Simulation summary

HfZrMo4 (space group F-43m), neutral Mo-on-Hf antisite, 24-atom cell, from the pure elements
functional: AM05
remark: doubtful: it includes the strain energy of another functional's geometry
formation enthalpy: 1.92 eV

Li3PSeS3 (space group Cm), substitutional Br on the Se site, 1 in every 8 substituted
functional: HSE06 hybrid DFT
remark: doubtful
calculated max. energy gap near E_F: 1.617 eV

2H-molybdenum diselenide, substitutional Re on the Mo site, 1 in every 8 substituted
functional: r2SCAN+D3(BJ)
lattice constant a: 3.303 Å
unit-cell parameter c: 12.94 Å
average distance from the impurity site to the 6 nearest atoms: 2.509 Å
change in average atomic volume: -0.430 %

Na2Se3 (space group Cmc21)
functional: PET-MAD-S 1.6 (machine-learned potential)
formation energy from the elements: -0.79 eV/atom

ordered Sn0.25Ge0.75(11-20) slab (space group R3m), H-terminated 8.5 Å slab
functional: DFT-LDA
electron affinity: 3.77 eV

Ta3Hf2(110) slab (space group C2/m), thickness t = 8.8 Å
functional: DFT (PBE)
average DOS within approximately ±0.2 eV of the Fermi level: 1.316 states/eV per atom

tetragonal yttrium oxyfluoride(100) slab (space group P4/nmm), thickness t = 9.5 Å
functional: DFT-LDA
electron affinity: 1.53 eV

BiSbSe3(010) slab (space group Cc), thickness t = 11.2 Å
functional: rSCAN
ionization energy: 5.14 eV

CuNi4Co3 (space group P3m1), substitutional Pd on the Ni site (site 4 of 4), doped with 25% palladium
functional: DFT (PBE)
average DOS within approximately ±0.4 eV of the Fermi level: 1.082 states/eV per atom
spin polarization around the Fermi energy: -67.46 %
total magnetic moment per cell: 7.415 μ_B
largest local magnetic moment (spin contribution): 1.870 μ_B

LuY3La2O9 (space group Cm)
functional: DFT (PBE)
lattice constant a: 14.32 Å
unit-cell edge length b: 3.583 Å
unit-cell parameter c: 8.802 Å

TiGe2O6(001) slab (space group C2), thickness t = 11.6 Å
functional: DFT (PBEsol)
remark: doubtful: the cells may differ in a second way, such as a distortion that only some of them made, so their differences needn't come from the stated change
ionization energy: 8.35 eV

SnGeSb4Se8 (space group C2/m), nanosheet, 2-layer stack
functional: HSE06 hybrid DFT
calculated band gap E_g: 0.54 eV

Mg3STe2 (space group P3m1)
functional: DFT (PBEsol)
lattice constant a: 4.353 Å
unit-cell parameter c: 10.76 Å
calculated density: 3.386 g cm⁻³
average nearest-neighbour interatomic distance: 2.611 Å
minimum atomic pair distance r_min: 2.439 Å

2H-molybdenum ditelluride, nanosheet, number of layers: 1
functional: r2SCAN+rVV10
electron affinity: 3.90 eV
experiment: MoTe2 (P63/mmc): electron affinity = 4.14 eV (film, 5.6 nm, UPS valence edge combined with the Tauc gap)

Co2SrAs2(101) slab (space group I4/mmm), thickness t = 3.8 Å
functional: DFT (PBE)
total magnetic moment per atom: 0.40 Bohr magnetons per atom

Cu3Se2 (space group P-421m), (100) surface, 9.4 Å film
functional: vdW-DF-C09
remark: doubtful: it includes the strain energy of another functional's geometry
specific surface energy: 1.39 J m-2

1T-PtSSe, substitutional P on the S site, 1 in every 9 substituted
functional: optB88-vdW
average DOS within approximately ±0.4 eV of the Fermi level: 0.194 states/eV per atom

nickel antimony sulfide(001) slab (space group P213), thickness t = 11.7 Å
functional: DFT (PBE)
average DOS within approximately ±0.2 eV of the Fermi level: 0.433 states/eV per atom

zinc tin antimonide(110) slab (space group I-42d), thickness t = 8.9 Å
functional: DFT (PBEsol)
ionization energy: 4.52 eV

rhombohedral AlBiO3(11-20) slab, thickness t = 10.8 Å
functional: MS2
remark: doubtful: it includes the strain energy of another functional's geometry
specific surface energy: 1.41 J m-2

Mg2GeSiN4 (space group Pc)
functional: DFT (PBEsol)
calculated band gap E_g: 3.17 eV

lead sulfite, nanosheet
functional: DFT (PBEsol)
formation energy from the elements: -1.26 eV/atom

Hf2ZnMgO6 (space group R3)
functional: DFT (PBE)
lattice constant a: 5.310 Å
unit-cell parameter c: 14.39 Å

1T-CrTe2 (space group P-3m1), sheet, 4 layers
functional: r2SCAN+rVV10
average DOS within approximately ±0.2 eV of the Fermi level: 0.434 states/eV per atom
spin polarization around the Fermi energy: 34.34 %
largest local magnetic moment (spin contribution): 3.075 μ_B

cadmium telluride, neutral missing Cd atom, Cd-rich environment, 32 atoms per supercell
functional: PET-OMat-S (machine-learned potential)
formation enthalpy: 2.31 eV

AlGa3N3As (space group P3m1), substitutional O on the N site (site 3 of 3), 1 in every 12 substituted
functional: DFT (PBEsol)
average DOS within approximately ±0.4 eV of the Fermi level: 0.149 states/eV per atom

Ga5P4As (space group Cm), Mg substituting for Ga (site 2 of 5), 1 in 15
functional: DFT (PBE)
remark: doubtful: it includes the strain energy of another functional's geometry
substitutional energy: 0.51 eV

GaInO3 (space group R-3), substitutional Cd on the Ga site, 1 in every 8 substituted
functional: vdW-DF-C09
total magnetic moment per cell: 1 μ_B
largest local magnetic moment (spin contribution): 0.113 μ_B

NiCoFe(010) slab (space group Imm2), thickness t = 7.0 Å
functional: DFT (PBEsol)
average DOS within approximately ±0.2 eV of the Fermi level: 1.187 states/eV per atom
spin polarization around the Fermi energy: -70.29 %
largest local magnetic moment (spin contribution): 2.818 μ_B

4H-zinc sulfide
functional: DFT (PBEsol)
lattice constant a: 3.785 Å
unit-cell parameter c: 12.39 Å
experiment: a = 3.82, c = 12.48 Å (4H)

cesium oxide(11-20) slab (space group R-3m), thickness t = 4.3 Å
functional: r2SCAN meta-GGA
ionization energy: 1.95 eV

HfMoN2O2 (space group C2/m), (110) surface, 7.5 Å film
functional: HSE06@PBE
remark: doubtful: the cells may differ in a second way, such as a distortion that only some of them made, so their differences needn't come from the stated change
calculated lowest direct band-gap energy E_dir: 3.221 eV